Simulation summary

Crystal  Symmetry  System  expt.  Method  Computed lowest direct bandgap [eV]
marcasite-type OsP2  Pnnm  uniaxial [100] strain of +2%  -  LDA  1.056
SrBiCuSe3  Cmcm  -  -  PBE+D3(BJ)  1.312
GaAlO3  R32  at 2.5 GPa  GaAlO3 (alloy, R-3c): band gap 6.45 eV (film, XPS energy-loss onset)  GW (G0W0 from PBE)  6.189
CdS  P63mc  at 1.5 GPa  CdS (cubic, F-43m) at ambient pressure: band gap 2.5 eV (298 K)  RPBE  1.230
WTiMoS6  -  2D sheet, in-plane uniaxial ε = -1%, ⊥ shortest lattice translation  -  optB86b-vdW  0.350
SiGe5N8  Pm  biaxially strained by +2% in the (001) plane  -  PBE  1.923
MgCdSe2  P3m1  on the lattice of MgZnSe2  -  PBEsol0  3.128
GeBi2Te4  -  2D sheet, biaxial in-plane strain ε = +2%  -  HSE06@PBE  1.469
ScSbTe3  -  2D sheet  -  PBE+rVV10L  0.947
wurtzite AlAs  -  biaxially strained by -1.5% in the (0001) plane  unstrained AlAs (F-43m): smallest direct gap 3.13 eV (Gamma-Gamma)  GW (G0W0 from PBE)  2.826
CdAs2  I4122  (001) in-plane biaxial strain of +2%, no out-of-plane cell relaxation  -  B3LYP  1.684
Sr2ZnN2  I4/mmm  biaxially strained by -2% in the (100) plane  -  PBEsol  0.800
ceria (CeO2)  Fm-3m  biaxially strained by -0.5% in the (001) plane  unstrained CeO2 (fluorite, Fm-3m): smallest direct gap 3.37 eV (powder, diffuse reflectance)  HSE06  3.771
W4S7Te  Cm  uniaxial [100] strain of -1.6%  -  LDA  1.392
zinc-blende ZnSe  -  biaxially strained by -2.25% in the (110) plane  unstrained ZnSe (F-43m): band gap 2.7 eV (bulk)  HSE06@PBE  2.361
MoSeTe  P63mc  biaxially strained by +1.6% in the (0001) plane  -  GLLB-SC  1.391
Ba2LaNbO6  C2/m  biaxially strained by -2.4% in the (001) plane  -  HSE06@PBE  5.131
Al3As2Sb  P3m1  uniaxial [0001] strain of -1.5%  -  GW (G0W0 from PBE)  1.377
LiLaW2O8  I-4  (001) in-plane biaxial strain of -3%, no out-of-plane cell relaxation  -  PBEsol  4.077
demicheleite-(Cl) (BiSCl)  Pnma  -  band gap 1.89 eV (experimental value quoted from Springer Materials)  GW (G0W0 from PBE)  2.566
stishovite (SiO2)  -  -  optical gap 8.75 eV (single crystal, 290 K, optical absorption threshold)  HSE06  7.302
CaMg2Sb2  P-3m1  on the lattice of CaMg2Bi2  -  GW (G0W0 from PBE)  1.951
w-BN  -  -  BN (hexagonal (layered), P63/mmc): smallest direct gap 6.42 eV (film, 300 K, photocurrent excitation spectroscopy)  r²SCAN+rVV10  8.943
GaAsP2Te6  R3  -  -  GW (G0W0 from PBE)  0.805
HfS3  -  2D sheet  -  HSE06  1.988
RbCdScN2  P-4m2  on the lattice of RbMgScN2  -  PBE  1.507
HfTiO4  I-4m2  +1.6% biaxial strain in the (001) plane  -  HSEsol  3.955
Ba3SnTi2O9  P4/mmm  -  -  PBE0+D3(BJ)-ATM  4.091
fergusonite YNbO4  C2/c  -  band gap 4.55 eV (monoclinic fergusonite, powder, UV-vis diffuse reflectance)  PBE0@PBE  6.468
BaTiO3  Amm2  -  BaTiO3 (P4mm): smallest direct gap 3.05 eV (298 K, optical absorption)  PBE  2.520
MgZn3O4  P3m1  -  MgZn3O4 (alloy, P63mc): band gap 3.83 eV (film, optical absorption)  RPBE  1.556
GaSc3O6  R3  biaxially strained by -0.5% in the (0001) plane  -  HSE06  6.307